Computed values

When the (11-20) surface plane of rhombohedral ordered Ba0.5Sr0.5F2 (space group No. 166) (8.6 Å thin film) is calculated with WC (remark: doubtful: it includes the strain energy of another functional's geometry), the surface energy is 0.4 J/m².
We ran GGA-PBEsol on rhombohedral PtTe (space group No. 166) and found that its volume is 22 Å³ per atom. In experiments on it, the volume is 22.65 Å³/atom (diffraction).
We ran GGA-PBE on the (110) surface plane of pyrite-type O2Ru (3.4 Å thin film) and found that its work function is 5.2 eV. As measured, O2Ru (P42/mnm) has a work function of 4.9 eV.
When the (010) surface plane of orthorhombic O5Ta2 (space group No. 65) (6.5 Å thin film) is calculated with GGA-PBEsol, the mean distance to the nearest neighbour is 1.926 Å, the distance between the film's outermost nuclei is 4.518 Å and the shortest distance between two atoms is 1.879 Å.